compound & symmetry & system & experiment & theory & remark & cell volume per atom [Å³ per atom] \\
\hline
FeRuSr2O6 & C2/m & -0.5% uniaxial strain parallel to [100] & - & DFT-HSE06 & - & 12 \\
ordered Mg2Sc3Hf0.5Zr0.5 & I4/mmm & - & - & DFT-HSE06 & - & 24 \\
Mo2WTiSi2Ge6 & Imm2 & - & - & MACE-MPA-0 (machine-learned potential) & - & 15 \\
PdIr & I41/amd & - & - & HISS & - & 14 \\
Re3S3Se2Te & P3m1 & - & - & rev-vdW-DF2 & - & 20 \\
B1 zinc polonide & - & - & ZnPo (F-43m): volume 31.39 Å³/atom (diffraction) & DFT-r2SCAN & - & 26 \\
CoBa3C4 & C2/m & - & - & DFT-PBEsol & - & 20 \\
W4Nb2C3N3 & P3m1 & - & - & DFT-HSE06 & - & 10 \\
Zn3Hg3CdSe7 & R3m & - & - & LDA+U & - & 25 \\
MgCd2ZnTe4 & R3m & - & - & MACE-MPA-0 (machine-learned potential) & - & 34 \\
HfCaNa2Te4 & P2/m & - & - & r2SCAN+D3(BJ)-ATM & - & 30 \\
Ga3BP4 & I-42m & pressurized to 6 GPa & - & DFT-PBEsol & - & 17 \\
MnRb2CsO4 & I-42m & pressurized to 1 GPa & - & DFT-PBEsol & - & 20 \\
ZrGe & Pnma & at 2 GPa & - & MACE-MPA-0 (machine-learned potential) & - & 19 \\
CCl2F2 (Freon 12) & Fdd2 & pressurized to 2 GPa & - & HSE06+D3 & - & 17 \\
ZrAl3-type InPd3 & I4/mmm & +1.5% uniaxial strain parallel to [001] & - & DFT-PBEsol & - & 16 \\
Mn2ScB6 & Immm & treated as non-magnetic & - & DFT-PBEsol & - & 8 \\
PdAu & Pm-3m & - & - & TPSS & - & 16 \\
Zn4C & Pm-3m & - & - & DFT-r2SCAN & - & 14 \\
C4H6N2O4 & P-1 & pressurized to 1 GPa & C4H6N2O4 (P-1) at ambient pressure: volume 9.08 Å³/atom (150 K, diffraction) & PET-MAD-S 1.6+D3(BJ) (machine-learned potential) & - & 8 \\
Al2Co3Se6 & R3 & parallel spins & - & DFT-r2SCAN & doubtful & 24 \\
cubic perovskite strontium metasilicate & - & -1.5% (001) biaxial strain & unstrained SrSiO3 (C2/c): volume 14.87 Å³/atom (293 K, diffraction) & rigid-ion Morse (force field) & - & 10 \\
PbPd5As & P4/mmm & - & - & PET-MAD-S 1.6 (machine-learned potential) & - & 17 \\
PbS & R3m & - & PbS (Fm-3m): volume 25.91 Å³/atom (150 K, diffraction) & HISS & - & 32 \\